First-principles data

A neutral Mo vacancy in MoWSe4 in P-6m2 (24-atom cell) was studied in HSE03 (remark: doubtful: the step to a band edge, which was taken from another method's bands, may not hold here), where its calculated widest gap near the Fermi level equals 0.413 eV and its calculated gap between filled and empty levels equals 0.000 eV. As measured, Mo0.5W0.5Se2 (monolayer, P63/mmc) has an optical gap of 1.57 eV (monolayer, 300 K, photoluminescence).

Ga2In3As5 in Cm was studied in HSE03, where its calculated widest gap near the Fermi level equals 0.263 eV and its calculated gap between filled and empty levels equals 0.263 eV.

A neutral gallium antisite on the aluminum site (GaAl) (site 1 of 2) in GaAl₃N₄ in No. 111 (-3% biaxial strain in the (001) plane, 32-atom supercell) was studied in PBE0@PBE, where its calculated widest gap near the Fermi level equals 5.047 eV and its calculated gap between filled and empty levels equals 5.047 eV. When Al0.75Ga0.25N (alloy, wurtzite, P63mc) is measured, the band gap is 5.25 eV (film, 300 K, deep-UV photoluminescence).

Within DFT (LDA), a boron dopant on a silicon site (BSi) in SiO₂ in No. 182 (substitution level 1/12) is found to have a calculated widest gap near the Fermi level of 5.047 eV and a calculated gap between filled and empty levels of 0.000 eV. Experimentally, undoped SiO2 (phase not stated) has a band gap of 9.0 eV (300 K).

Within DFT-PBEsol, K₃BaSe₂Cl in No. 123 is found to have a calculated widest gap near the Fermi level of 1.059 eV and a calculated gap between filled and empty levels of 1.059 eV.

Within HSEsol, Mg₃Zn₅Te₈ in No. 25 is found to have a calculated widest gap near the Fermi level of 2.224 eV and a calculated gap between filled and empty levels of 2.224 eV.

WSBr in No. 216 was studied in DFT-PBE, where its calculated widest gap near the Fermi level equals 0.906 eV and its calculated gap between filled and empty levels equals 0.906 eV.

Within B3LYP, KSbSe₂ in No. 13 is found to have a calculated widest gap near the Fermi level of 2.303 eV and a calculated gap between filled and empty levels of 2.303 eV.

A neutral magnesium antisite on the zinc site (MgZn) (site 2 of 4) in MgZnO₂ in No. 156 (48-site supercell) was studied in vdW-DF-cx, where its calculated widest gap near the Fermi level equals 1.730 eV and its calculated gap between filled and empty levels equals 1.730 eV. Measurements on Mg0.5Zn0.5O (alloy) find a band gap of 4.5 eV (film).

Within DFT-PBE, a cadmium dopant on an yttrium site (CdY) in Ga₃YN₄ in No. 215 (substitution level 1/4) is found to have a calculated widest gap near the Fermi level of 1.205 eV and a calculated gap between filled and empty levels of 0.000 eV.

Within PBE+D3, a phosphorus dopant on a selenium site (PSe) in Cd₂SSe in No. 160 (substitution level 1/7) is found to have a calculated widest gap near the Fermi level of 0.654 eV and a calculated gap between filled and empty levels of 0.000 eV.

Within BLYP, a neutral nitrogen monovacancy (VN) (next to 3 Sn) in Sn₃Si₃N₈ in No. 174 (28-site supercell) (remark: doubtful: the cell's symmetry or starting geometry may have kept it from a lower structure) is found to have a calculated widest gap near the Fermi level of 1.198 eV.

A neutral arsenic antisite on the gallium site (AsGa) in In₂GaAs₃ in No. 8 (-1% biaxial strain in the (001) plane, 30-atom supercell) was studied in PBEsol+D3, where its calculated widest gap near the Fermi level equals 0.451 eV and its calculated gap between filled and empty levels equals 0.451 eV.

Within r2SCAN+D3(BJ), a neutral oxygen monovacancy (VO) (site 8 of 8) in Mg₂GaAl₃O₈ in No. 8 (28-site supercell) is found to have a calculated widest gap near the Fermi level of 3.650 eV and a calculated gap between filled and empty levels of 3.650 eV.

A neutral oxygen monovacancy (VO) (next to 1 Hf, 1 Sn and 1 Ti) in Hf₂TiSnO₈ in No. 71 (24-site supercell) was studied in DFT-HSE06, where its calculated widest gap near the Fermi level equals 2.287 eV and its calculated gap between filled and empty levels equals 2.287 eV.

Within GFN1-xTB (tight binding), As substituting for Se (site 3 of 4) in W4S3Se4Te in P3m1 (1 in 12) is found to have a calculated widest gap near the Fermi level of 0.224 eV and a calculated gap between filled and empty levels of 0.000 eV.

Within PBE+rVV10L, In substituting for Si (site 2 of 2) in 4H-SiC in P63mc (1 in 16) is found to have a calculated widest gap near the Fermi level of 1.637 eV and a calculated gap between filled and empty levels of 0.000 eV. Experiment gives undoped SiC (4H, P63mc) a band gap of 3.2 eV (scanning tunnelling spectroscopy).

Ga substituting for Ge (site 1 of 2) in HfGe2SiO8 in Pmmm (1 in 6) was studied in DFT-PBE, where its calculated widest gap near the Fermi level equals 1.677 eV and its calculated gap between filled and empty levels equals 0.000 eV.

Within DFT-PBEsol, a zinc dopant on a magnesium site (ZnMg) in MgCdTe₂ in No. 160 (biaxially strained by -2% in the (0001) plane ({111} in cubic notation), substituted fraction 1/7) is found to have a calculated widest gap near the Fermi level of 1.252 eV and a calculated gap between filled and empty levels of 1.252 eV.

LiNbO3-type ZnGeO₃ was studied in mBJ, where its calculated widest gap near the Fermi level equals 3.306 eV and its calculated gap between filled and empty levels equals 3.306 eV.

Within DFT-PBEsol, a neutral indium antisite on the gallium site (InGa) in InGaAl₂O₆ in No. 146 (40-site supercell) is found to have a calculated widest gap near the Fermi level of 3.014 eV and a calculated gap between filled and empty levels of 3.014 eV.

Within rVV10, a neutral oxygen monovacancy (VO) in brucite H₂MgO₂ (45-site supercell) is found to have a calculated widest gap near the Fermi level of 4.301 eV and a calculated gap between filled and empty levels of 4.301 eV.

A neutral phosphorus antisite on the boron site (PB) (next to 2 N) in B₃NP₂ in No. 44 (30-site supercell) was studied in HSE06@PBE, where its calculated widest gap near the Fermi level equals 1.812 eV and its calculated gap between filled and empty levels equals 1.812 eV.

FeAs2 in Pnnm was studied in DFT-PBEsol, where its calculated widest gap near the Fermi level equals 0.245 eV and its calculated gap between filled and empty levels equals 0.245 eV. Experiment gives FeAs2 (Pnnm) a band gap of 0.22 eV.

Within DFT-HSE06, MgHgZn3S5 in Cm is found to have a calculated widest gap near the Fermi level of 1.959 eV and a calculated gap between filled and empty levels of 1.959 eV.

Ge substituting for Al in ScInAl2O6 in P-3m1 (1 in 6) was studied in DFT (LDA), where its calculated widest gap near the Fermi level equals 2.285 eV and its calculated gap between filled and empty levels equals 0.000 eV.

A vanadium dopant on a tungsten site in 3R-WS₂ in No. 160 (doped with 8.33% vanadium) was studied in DFT (LDA), where its calculated widest gap near the Fermi level equals 0.770 eV and its calculated gap between filled and empty levels equals 0.000 eV. In experiments on undoped WS2 (3R, R3m), the optical gap is 2.07 eV.

Ag substituting for Mg in T2-MgAl2C2 in P-3m1 (1 in 9) was studied in DFT-HSE06 (remark: doubtful), where its calculated widest gap near the Fermi level equals 1.880 eV, its net spin moment of the cell equals 0.250 μB and its largest spin moment on one atom equals 0.039 μB.

Within DFT (LDA), a zinc dopant on an aluminum site (ZnAl) in LaAlO₃ in No. 74 (doped with 25% zinc) is found to have a calculated widest gap near the Fermi level of 3.675 eV and a calculated gap between filled and empty levels of 0.000 eV. Experiment gives undoped LaAlO3 (amorphous) a band gap of 5.6 eV.

Within r2SCAN+D3(BJ), a tellurium dopant on an antimony site (TeSb) in Al₃PAsSb in No. 8 (substitution level 1/6) is found to have a calculated widest gap near the Fermi level of 1.192 eV and a calculated gap between filled and empty levels of 0.000 eV.

MgCd₄Se₃Te₂ in No. 8 was studied in PBE0@PBE, where its calculated widest gap near the Fermi level equals 2.259 eV and its calculated gap between filled and empty levels equals 2.259 eV.

A sodium dopant on a strontium site (NaSr) in cubic SrF₂ in No. 225 (substitution level 1/8) was studied in vdW-DF-C09, where its calculated widest gap near the Fermi level equals 6.763 eV and its calculated gap between filled and empty levels equals 0.000 eV.